FeB-type SiTi
functional: vdW-DF2
formation energy from the elements: -0.47 eV/atom
lab value: formation enthalpy = -39.2 kcal/mol (orthorhombic)

corundum-type O₃Ti₂
functional: BLYP
formation energy from the elements: -3.02 eV/atom
lab value: formation enthalpy = -1520.8 kJ/mol (298 K)

CrP4 (space group C2/c)
functional: r2SCAN0
formation energy from the elements: -0.26 eV/atom

orthorhombic B₆Ca₁₀Ge₁₆O₅₁ (space group No. 32)
functional: RPBE
formation energy from the elements: -2.04 eV/atom

trigonal PtSe₂ (space group No. 164)
functional: HSEsol
formation energy from the elements: -0.51 eV/atom

orthorhombic CdCs₂Ge₃S₈ (space group No. 19)
functional: LAK
formation energy from the elements: -0.86 eV/atom

cubic CeIn₃ (space group No. 221)
functional: revPBE+D3
formation energy from the elements: -0.43 eV/atom
lab value: formation enthalpy = -47.88 kcal/mol (AuCu3 type, 298 K, DTA)

tetragonal B₂CNi₂Y (space group No. 139)
functional: revPBE
formation energy from the elements: -0.50 eV/atom

Be2SiO4 (space group R-3)
functional: r2SCANh
formation energy from the elements: -3.04 eV/atom
lab value: formation enthalpy = -2117 kJ/mol (298 K)

monoclinic InNbO₄ (space group No. 13)
functional: optB88-vdW
formation energy from the elements: -2.48 eV/atom

triclinic Nb₂S₁₁Tl₄ (space group No. 2)
functional: r2SCAN0
formation energy from the elements: -0.71 eV/atom

tetragonal GaZr₂ (space group No. 140)
functional: vdW-DF-cx
formation energy from the elements: -0.50 eV/atom
lab value: formation enthalpy = -160 kJ/mol (give or take 0.022, by direct synthesis calorimetry)

monoclinic B₃Cd₄GdO₁₀ (space group No. 8)
functional: PBE+D3
formation energy from the elements: -2.04 eV/atom

NaH3Se2O6 (space group P21/c)
functional: RPBE
remark: it relaxed far from the starting structure
formation energy from the elements: -0.92 eV/atom
lab value: formation enthalpy = -1316.6 kJ/mol, or -1.1372 eV/atom (single crystal, 298.15 K, solution/reaction calorimetry)

rhombohedral GeTe
functional: revTPSS
formation energy from the elements: -0.10 eV/atom
lab value: formation enthalpy = -33.5 kJ/mol

chalcopyrite ZnSnAs2 (space group I-42d)
functional: PBE
formation energy from the elements: -0.19 eV/atom
lab value: formation enthalpy = -58.6 kJ/mol, or -0.152 eV/atom

orthorhombic K₂PdSe₁₀ (space group No. 55)
functional: r2SCAN-L
formation energy from the elements: -0.44 eV/atom

orthorhombic Bi₂I₄O₁₃ (space group No. 19)
functional: revPBE+D3
formation energy from the elements: -0.57 eV/atom

triclinic BaI₄O₁₂Pd (space group No. 1)
functional: BEEF-vdW
formation energy from the elements: -0.69 eV/atom

thorianite (O₂Th)
functional: r2SCAN
formation energy from the elements: -4.19 eV/atom
lab value: formation enthalpy = -1226.4 kJ/mol (fluorite, 298 K, combustion calorimetry)

ordoñezite (O₆Sb₂Zn)
functional: PBEsol
formation energy from the elements: -1.47 eV/atom

SbTeI (space group C2/m)
functional: BLYP
remark: it relaxed far from the starting structure
formation energy from the elements: -0.23 eV/atom
lab value: formation enthalpy = -55.9 kJ/mol (at 298 K, by electromotive force measurements)

orthorhombic LaRh (space group No. 63)
functional: vdW-DF2
formation energy from the elements: -0.92 eV/atom
lab value: formation enthalpy = -113 kJ/mol, or -0.584 eV/atom (298 K, high temperature calorimetry)

Cs2Cd3Te4 (space group Ibam)
functional: AM05
formation energy from the elements: -0.69 eV/atom